{"compound": "tungsten trioxide (WO3)", "space_group": "Pnma, No. 62", "expt.": "WO3 (P21/c): smallest direct gap 3.5 eV (direct optical gap, photoelectrochemical)", "method": "DFT-HSE06", "calculated smallest direct gap [eV]": 3.57}
{"compound": "KAg2SbS4", "space_group": "I-42m, No. 121", "method": "DFT-r2SCAN", "ΔEf [eV/atom]": -0.49}
{"compound": "famatinite Cu3SbS4", "space_group": "I-42m", "expt.": "band gap 0.74 eV (famatinite, 298 K)", "method": "DFT-HSE06", "calculated VBM–CBM gap [eV]": 0.42}
{"compound": "AlTaN2", "space_group": "P63/mmc, No. 194", "method": "DFT-r2SCAN", "magnetic moment [μB per atom]": 0.00}
{"compound": "K2HgCl2F2", "space_group": "I4/mmm", "method": "evGW0 from PBE", "evGW0 direct band gap [eV]": 6.04}
{"compound": "RaNiSi", "space_group": "C2/m", "system": "(10-1) surface, no spin", "method": "DFT-r2SCAN", "surface formation energy [J m-2]": 0.71}
{"compound": "RbLuS2", "space_group": "R-3m, No. 166", "system": "gap: HSE06", "method": "the Bethe-Salpeter equation (on r²SCAN's bands, from HSE06's gap)", "E_opt (lowest bright exciton, band gap from HSE06) [eV]": 3.63}
{"compound": "LiMgPd", "space_group": "Pbam, No. 55", "system": "(010) face", "method": "DFT-r2SCAN", "work function φ [eV]": 2.33}
{"compound": "lanthanum oxybromide (LaOBr)", "space_group": "P4/nmm, No. 129", "system": "face: (0 0 1)", "method": "DFT-r2SCAN", "mean surface energy of the equilibrium morphology [J m-2]": 0.22, "Wulff area fraction of the main facet family [%]": 79, "flatness of the equilibrium crystal shape": 8.03, "elongation of the Wulff shape": 1, "proportion of the equilibrium crystal habit covered by {001} faces [%]": 79}
{"compound": "Na3Al2(PO4)3", "space_group": "C2/c, No. 15", "system": "gap: G0W0, wavelength: 193, thickness: 500", "method": "r²SCAN with independent particles and G0W0's gap, at long wavelengths", "static refractive index in the independent-particle approximation": 1.52, "static birefringence Δn (IPA)": 0.005}
{"compound": "PbHfO4", "space_group": "Pc, No. 7", "method": "DFT-HSE06", "calculated smallest direct gap [eV]": 2.85}
{"compound": "PbGeF6", "space_group": "R-3", "method": "DFT-r2SCAN", "calculated smallest direct gap [eV]": 6.50}
{"compound": "ErLuCl6", "space_group": "C2", "method": "r²SCAN+rVV10", "cell volume per atom [Å3/atom]": 28.7}
{"compound": "YAlSi", "space_group": "Cmcm, No. 63", "method": "DFT-r2SCAN", "mean surface energy of the equilibrium morphology [J m-2]": 1.22, "Wulff area fraction of the main facet family [%]": 45, "flatness of the equilibrium crystal shape": 1.03, "elongation of the Wulff shape": 1.05, "ECS sphericity": 0.93, "formation energy of a 5-nanometer particle [eV/atom]": -0.475}
{"compound": "Eu3O4Cl", "space_group": "I-4m2, No. 119", "method": "DFT-r2SCAN", "remark": "the magnetic order is undecided", "max. atomic moment [μ_B]": 5.99, "saturation magnetic polarisation Js [T]": 1.41}
{"compound": "sulvanite-type copper tantalum telluride", "method": "HSE06+D3", "calculated smallest direct gap [eV]": 2.22, "mass per unit volume [g/cm^3]": 7.45, "formation energy ΔEcp relative to the most competing phases [meV/atom]": -9}
{"compound": "BaScF5", "space_group": "C2/m", "method": "DFT-r2SCAN", "magnetic moment [μB per atom]": 0.00}
{"compound": "Rb2CaMgCl6", "space_group": "P-3m1, No. 164", "method": "r²SCAN+rVV10", "ΔEf [eV/atom]": -2.43}
{"compound": "magnesium-doped GaP with a dopant concentration of 10^18.1 cm⁻³, annealed at 500 °C after growth at 1000 °C, an anion share of 0 and a hydrogen partial pressure of 10^−2 bar", "method": "VASP (PBEsol)", "remark": "in holes, at the solubility limit", "log₁₀ of the upper limit on doping in cm⁻³": 18.98}
{"compound": "7 µm of 3C-AlGaN2, doped to 2e15 cm⁻³", "method": "DFT-PBEsol", "ΔEf relative to the binaries [meV/atom]": 16.0}
{"compound": "RbLiZnO2", "space_group": "C2/m", "system": "interstitial H", "method": "the study of a defect in DD-RSH-CAM (on r²SCAN's structures)", "DD-RSH-CAM donor level of Hi below the conduction band minimum [eV]": 1.22, "defect acceptor level above the VBM (DD-RSH-CAM) [eV]": 4.50, "deepest defect level from the nearest band edge (DD-RSH-CAM) [eV]": 1.22}
{"compound": "Cu3Au-type Pd3Pb", "system": "compare: elements", "expt.": "volume 16.16 Å³/atom (diffraction), formation enthalpy -118.4 kJ/mol (high-temperature direct synthesis calorimetry)", "method": "DFT-PBEsol", "GGA-PBEsol atomic volume [Å3/atom]": 16.45, "energy of formation ΔEf (GGA-PBEsol) [eV/atom]": -0.304}
{"compound": "Ti3Rh9Pt6H2", "space_group": "C2, No. 5", "method": "DFT-r2SCAN", "cell volume per atom [Å3/atom]": 13.3}
{"compound": "Rb2Re3Se6", "space_group": "C2/c, No. 15", "method": "DFT-HSE06", "calculated VBM–CBM gap [eV]": 1.90}